Simulation summary

compound	space group	theory	elastic constant C12 [GPa]	elastic constant C44 [GPa]	largest spin moment on one atom [μB]	Poisson's ratio (Hill average)	longitudinal speed of sound in a polycrystal [km/s]	transverse speed of sound in a polycrystal [km/s]	observed
Ni	Fm-3m	GGA-PBE	157.0	127.6	0.607	0.295	5.974	3.223	C12 153 GPa (fcc), C44 124.7 GPa (single crystal, 293 K, adiabatic), ordered moment 0.6 μB (for Ni, reduced to saturation at 0 K), Poisson's ratio 0.31 (293 K), longitudinal speed of sound 5.63 km/s (polycrystal, 293 K), transverse speed of sound 3.13 km/s